Computed values

CdSiP2 (space group I-42d) was studied in LDA (remark: the highest of several in any direction), where its LO phonon at Γ equals 503 cm⁻¹.
tetragonal RbPb2Br5 (space group I4/mcm, tetragonal) (structure relaxed with r2SCAN+rVV10) was studied in QSGW, where its calculated least direct gap equals 5.80 eV. Experiment gives it an optical gap of 3.47 eV (polarized optical absorption edge).
Within B3LYP, tetragonal InPS4 (space group I-4, tetragonal) is found to have a calculated band gap of 3.72 eV. Experimentally, it has a band gap of 3.44 eV.
Y3Sc2Al3O12 (space group Ia-3d) was studied in r²SCAN0, where its calculated band gap equals 7.27 eV. In the lab, it shows a band gap of 6.0 eV (garnet, 298 K).
Within optB86b-vdW, gamma-CuBr is found to have a formation energy of -0.22 eV/atom. In the lab, it shows a formation enthalpy of -105 kJ/mol (single crystal, 298.15 K).
orthorhombic LuCoC2 (space group Amm2, orthorhombic) was studied in RPBE, where its longitudinal speed of sound equals 5.63 km/s, its transverse speed of sound equals 3.21 km/s and its Debye temperature equals 462 K. Experiment gives it a Debye temperature of 444 K (orthorhombic CeNiC2-type, calorimetric, low temperature specific heat).
orthorhombic HgCdSBr (space group Cmmm, orthorhombic) was studied in r²SCAN, where its cohesive energy equals 1.81 eV per atom.
B1 SrS (structure relaxed with r2SCAN+rVV10) was studied in HISS, where its calculated band gap equals 3.88 eV. Measurements on it find a band gap of 4.1 eV (298 K).
Within LDA, cubic BeTe (space group F-43m, cubic) is found to have a formation energy of -0.36 eV/atom.
Within PBE+D3, hexagonal Fe2BP3O12 (space group P63/m, hexagonal) (remark: D3 may have made this false) is found to have a volume of 11.7 Å³/atom. When it is measured, the volume is 11.49 Å³/atom (293 K, diffraction).
rock salt SnTe (space group Fm-3m, cubic) (r2SCAN-optimized structure) was studied in G0W0@HSE06, where its calculated least direct gap equals 0.33 eV. Experimentally, it has a band gap of 0.18 eV (NaCl type, 300 K).
B2 NiGa (space group Pm-3m) was studied in LAK, where its lattice constant a equals 2.923 Å. Experiment gives it a = 2.879 Å (β, CsCl type).